* tetragonal In₂Cu₂Ni₂TiHf [I4̄]: PBEsol volume 15 Å³/atom
* RaSrSTe [R3m]: PET-MAD-S 1.6 (machine-learned potential) volume 37 Å³/atom
* LaPdCuLi [R3m]: r2SCAN volume 20 Å³/atom
* orthorhombic InGa₂PAs₂ [Imm2]: GFN1-xTB (tight binding) volume 24 Å³/atom
* monoclinic NS [P2₁/c]: r2SCAN+D3(BJ) volume 16 Å³/atom
* tetragonal MnSi₂ [P4/mmm]: LDA volume 13 Å³/atom
* orthorhombic VTaIn₆O₈ [Pmm2]: HSE06 volume 20 Å³/atom
* SrAg4Ge3 [P4/mmm]: PBEsol volume 20 Å³/atom
* tetragonal Au₃PS₄ [I4̄2m]: r2SCAN volume 21 Å³/atom
* B11 AuTi [P4/nmm], -2% biaxial strain in the (001) plane: rSCAN volume 17 Å³/atom [observed: unstrained AuTi (Pm-3m): volume 17.23 Å³/atom (diffraction)]
* orthorhombic GaMn₅ [Cmmm], -0.5% biaxial strain in the (001) plane: MACE-MPA-0 (machine-learned potential) (remark: doubtful: it relaxed to a cell whose proportions differ from the given one's by over 8%) volume 12 Å³/atom
* CoPtCu6 [P-6m2]: HSE06 volume 13 Å³/atom
* orthorhombic ZnCu₂SiTe₄ [Fmm2]: PBEsol volume 26 Å³/atom
* fcc Rh, -2% biaxial strain in the (110) plane: TPSS volume 13 Å³/atom [observed: unstrained Rh (Fm-3m): volume 13.75 Å³/atom (diffraction)]
* orthorhombic Bi₂HfSb [Cmc2₁]: AM05 volume 26 Å³/atom
* orthorhombic PtNiRuTa [Pmmm]: r2SCAN volume 14 Å³/atom
* rhombohedral Pb₃Si₁₃ [R3m], at 4 GPa: r2SCAN volume 22 Å³/atom
* Cd5Pb2S6Se [R3m]: LDA volume 27 Å³/atom
* rock-salt HgO [Fm-3m], at 4 GPa: AM05 volume 14 Å³/atom [observed: HgO (Imm2) at ambient pressure: volume 16.13 Å³/atom (diffraction)]
* tetragonal Cd₅TiSc₄ [P4/mmm]: PBEsol volume 21 Å³/atom
* rhombohedral Zn₄BeS₃Se₂ [R3m]: HSE06 volume 20 Å³/atom
* ZrTiVTe6 [Cm]: r2SCAN+D3(BJ) (remark: not the ground state) volume 29 Å³/atom
* orthorhombic InKS₂ [Pna2₁], -1% biaxial strain in the (100) plane: r2SCAN volume 28 Å³/atom [observed: unstrained InKS2 (C2/c): volume 27.91 Å³/atom (diffraction)]
* TiMo2TaS8 [P-6m2], +0.8% uniaxial strain along [1-100]: rev-vdW-DF2 volume 19 Å³/atom